With DFT (r2SCAN), we obtain for monoclinic calcium thiocyanate in C2/m an atomic volume of 18.3 Å³/atom. In experiments on Ca(SCN)2 (C2/c), the volume is 17.37 Å³/atom (diffraction).

Calculations on AlB2-type WB2 in P6/mmm with DFT (r2SCAN) yield an atomic volume of 8.8 Å³/atom. In experiments on it, the volume is 8.03 Å³/atom (diffraction).

With DFT (r2SCAN), we obtain for tetragonal silver zinc indium sulfide (AgZn2InS4) in I-42m an atomic volume of 21.9 Å³/atom.

Calculations on chalcopyrite silver selenogallate in I-42d with hybrid DFT (HSE06) yield a calculated VBM–CBM gap of 1.39 eV. In the lab, AgGaSe2 (I-42d) shows a band gap of 1.83 eV.

With phonons alone in r2SCAN, at 300 K, we obtain for tetragonal palladium gold thallium selenide (Pd3AuTl2Se) in I4/mmm an electron MFP at 300 K from r²SCAN of 5.2 nm.

Calculations on La2Os2I in R-3m with r2SCAN+rVV10 yield a theoretical density of 9.15 g/cc, an energy relative to the most stable decomposition products of -42 meV per atom, an E_coh of 6.09 eV atom⁻¹ and an electronic DOS g(EF) of 0.90 per eV per atom.

Calculations on tetragonal mercury cadmium telluride (HgCd3Te4) in I-42m with DFT (r2SCAN) yield a theoretical density of 6.59 g/cc, an energy relative to the most stable decomposition products of 141 meV per atom and an E_coh of 1.93 eV atom⁻¹.

With DFT (r2SCAN), we obtain for rhombohedral lithium magnesium antimonide (LiMg4Sb3) in R-3m an atomic volume of 26.9 Å³/atom.